Simulation summary

crystal; symmetry; system; functional; remark; result; observed
trigonal Ga3SbAs2; P3m1; -; PBEsol; doubtful: the k-mesh, or the interpolation on it, may be too coarse; "shear modulus (Hill average) 31.87 GPa; Young's modulus (Hill average) 81.56 GPa; elastic constant C11 104.5 GPa; elastic constant C12 48.44 GPa; Poisson's ratio (Hill average) 0.280; Vickers hardness (empirical estimate) 4.813 GPa"; -
monoclinic PbGe4Se2Te3; Cm; -; PET-MAD-S 1.6 (machine-learned potential); -; "shear modulus (Hill average) 19.31 GPa; Young's modulus (Hill average) 47.07 GPa; Poisson's ratio (Hill average) 0.219; longitudinal speed of sound in a polycrystal 2.946 km/s; transverse speed of sound in a polycrystal 1.767 km/s; elastic Debye temperature 191.9 K"; -
tetragonal ordered InAs0.25Sb0.75; P-4m2; -; PBEsol; -; "shear modulus (Hill average) 21.55 GPa; Young's modulus (Hill average) 55.84 GPa; elastic constant C11 78.78 GPa; elastic constant C12 22.20 GPa; elastic constant C13 35.86 GPa; elastic constant C33 64.12 GPa"; -
rhombohedral ScAlO3; R32; -; MACE-MPA-0 (machine-learned potential); -; "shear modulus (Hill average) 94.32 GPa; Young's modulus (Hill average) 243.4 GPa; elastic constant C11 327.3 GPa; elastic constant C12 156.3 GPa; elastic constant C13 116.4 GPa; elastic constant C33 312.1 GPa"; ScAlO3 (perovskite, Pnma): shear modulus = 140 GPa (isotropic aggregate)
tetragonal ordered Rb0.25Cs0.75Br0.25I0.25Cl0.5; P4/mmm; -; PET-OMat-S (machine-learned potential); -; "shear modulus (Hill average) 5.27 GPa; Young's modulus (Hill average) 13.43 GPa; elastic constant C11 22.68 GPa; elastic constant C12 3.17 GPa; elastic constant C13 3.49 GPa; elastic constant C33 24.13 GPa"; -
Sr2FeMnO6; Fm-3m; -; PET-OMat-S (machine-learned potential); -; "shear modulus (Hill average) 79.77 GPa; Young's modulus (Hill average) 196.8 GPa; elastic constant C11 222.1 GPa; elastic constant C12 73.48 GPa; elastic constant C44 83.62 GPa; Poisson's ratio (Hill average) 0.233"; -
Te-I; -; -; LDA; doubtful; "shear modulus (Hill average) 25.65 GPa; Young's modulus (Hill average) 63.68 GPa; elastic constant C11 60.63 GPa; elastic constant C12 15.18 GPa; elastic constant C13 37.61 GPa; elastic constant C33 95.12 GPa"; shear modulus = 16.7 GPa (polycrystal, 298 K), Young's modulus = 41.4 GPa, C11 = 32.7 GPa (trigonal, single crystal, constant electric field), C12 = 9 GPa (single crystal, 293 K, ultrasonic), C13 = 24.9 GPa (trigonal, single crystal, constant electric field), C33 = 71.7 GPa (single crystal)
monoclinic RuNi3Ge2Si2; Pm; -; PET-OMat-S (machine-learned potential); -; "shear modulus (Hill average) 73.12 GPa; Young's modulus (Hill average) 190.6 GPa"; -
cubic ordered Sn0.125Ge0.875; P-43m; -; r2SCAN; -; "shear modulus (Hill average) 47.75 GPa; Young's modulus (Hill average) 115.2 GPa; elastic constant C11 112.6 GPa; elastic constant C12 41.61 GPa; elastic constant C44 58.26 GPa; Poisson's ratio (Hill average) 0.206"; -
tetragonal Fe2CoZn; P4/mmm; -; PET-OMat-S (machine-learned potential); -; "shear modulus (Hill average) 59.94 GPa; Young's modulus (Hill average) 157.6 GPa; elastic constant C11 163.5 GPa; elastic constant C12 121.4 GPa; elastic constant C13 127.1 GPa; elastic constant C33 205.8 GPa"; -
orthorhombic IrCu3; Pmm2; -; MACE-MPA-0 (machine-learned potential); -; "shear modulus (Hill average) 55.38 GPa; Young's modulus (Hill average) 150.4 GPa; Poisson's ratio (Hill average) 0.358; longitudinal speed of sound in a polycrystal 4.478 km/s; transverse speed of sound in a polycrystal 2.107 km/s; elastic Debye temperature 302.3 K"; -
BaZrS3; Pnma; on the lattice of BaZrSe3; PBEsol; -; "shear modulus (Hill average) 20.93 GPa; Young's modulus (Hill average) 50.54 GPa; Poisson's ratio (Hill average) 0.207; longitudinal speed of sound in a polycrystal 3.727 km/s; transverse speed of sound in a polycrystal 2.264 km/s"; unstrained BaZrS3 (Pnma): Young's modulus = 84.2 GPa (single crystal, nanoindentation)
monoclinic ordered InSe0.75S0.25; Pm; -; SevenNet-l3i5+D3(BJ) (machine-learned potential); -; "shear modulus (Hill average) 12.22 GPa; Young's modulus (Hill average) 32.23 GPa; Poisson's ratio (Hill average) 0.318"; -
B20 CoSi; -; -; PBE; -; "shear modulus (Hill average) 116.1 GPa; Young's modulus (Hill average) 296.1 GPa; elastic constant C11 365.6 GPa; elastic constant C12 146.0 GPa; elastic constant C44 120.5 GPa; Poisson's ratio (Hill average) 0.275"; C11 = 354.3 GPa (single crystal, 6.5 K, sound velocities), C12 = 133.2 GPa (single crystal, 6.5 K, sound velocities), C44 = 115.9 GPa (single crystal, 300 K)
hexagonal Be; P63/mmc; -; PET-OMAD-S (machine-learned potential); -; "shear modulus (Hill average) 133.7 GPa; Young's modulus (Hill average) 292.1 GPa; elastic constant C11 280.3 GPa; elastic constant C12 39.36 GPa; elastic constant C13 32.02 GPa; elastic constant C33 308.2 GPa"; shear modulus = 144.8 GPa, Young's modulus = 303 GPa (298 K), C11 = 292.3 GPa (hcp, single crystal, 298 K), C12 = 26.7 GPa (hcp, single crystal, 298 K), C13 = 14 GPa (hcp, single crystal), C33 = 336 GPa (hcp, single crystal, 298 K)
trigonal GaBP2; P3m1; -; SevenNet-0 (machine-learned potential); -; "shear modulus (Hill average) 41.91 GPa; Young's modulus (Hill average) 111.0 GPa; elastic constant C11 148.0 GPa; elastic constant C12 75.15 GPa; elastic constant C13 72.35 GPa; elastic constant C33 225.7 GPa"; -
orthorhombic RbPbIClBr; Pmmm; -; PET-MAD-S 1.6 (machine-learned potential); -; "shear modulus (Hill average) 8.28 GPa; Young's modulus (Hill average) 21.78 GPa"; -
In3ScN4; P3m1; on the lattice of In3AlN4; SevenNet-l3i5 (machine-learned potential); -; "shear modulus (Hill average) 43.95 GPa; Young's modulus (Hill average) 120.8 GPa; elastic constant C11 232.9 GPa; elastic constant C12 144.9 GPa; elastic constant C13 117.0 GPa; elastic constant C33 221.2 GPa"; -
κ-Co3AlC; -; -; PBE; -; "shear modulus (Hill average) 115.6 GPa; Young's modulus (Hill average) 297.7 GPa; elastic constant C11 454.4 GPa; elastic constant C12 123.6 GPa; elastic constant C44 90.63 GPa; Poisson's ratio (Hill average) 0.288"; -
tetragonal ordered AlP0.75As0.25; P-4m2; -; SevenNet-l3i5 (machine-learned potential); -; "shear modulus (Hill average) 39.09 GPa; Young's modulus (Hill average) 101.3 GPa; elastic constant C11 144.8 GPa; elastic constant C12 36.80 GPa; elastic constant C13 66.43 GPa; elastic constant C33 116.9 GPa"; -
Sn2CGe; Pmn21; -; MACE-MPA-0 (machine-learned potential); -; "shear modulus (Hill average) 32.23 GPa; Young's modulus (Hill average) 85.02 GPa"; -
wurtzite InP; P63mc; -; PBEsol; -; "shear modulus (Hill average) 31.84 GPa; Young's modulus (Hill average) 82.52 GPa; elastic constant C11 112.9 GPa; elastic constant C12 49.21 GPa; elastic constant C13 37.58 GPa"; InP (F-43m): shear modulus = 33 GPa, Young's modulus = 89 GPa
orthorhombic PbHf2SiO8; Imm2; -; PET-OMat-S (machine-learned potential); -; "shear modulus (Hill average) 75.58 GPa; Young's modulus (Hill average) 199.8 GPa; Poisson's ratio (Hill average) 0.322; longitudinal speed of sound in a polycrystal 5.871 km/s; transverse speed of sound in a polycrystal 3.008 km/s; elastic Debye temperature 439.0 K"; -
cubic ordered InP0.5As0.5; F-43m; -; GFN1-xTB (tight binding); -; "shear modulus (Hill average) 19.05 GPa; Young's modulus (Hill average) 51.66 GPa; elastic constant C11 76.09 GPa; elastic constant C12 51.57 GPa; elastic constant C44 25.60 GPa"; -